Q: What does PBEsol give for K₄CdP₂ (R3̄m)?
A: The crystal density is 2.234 g cm⁻³, the average nearest-neighbor distance ⟨d_NN⟩ is 2.893 Å, the lattice constant a is 5.630 Å, the c-axis lattice parameter is 26.87 Å and the Cd-site bond length averaged over the 2 nearest neighbours is 2.390 Å.
Experimentally, it has a = 5.681 Å (single crystal, single-crystal X-ray diffraction).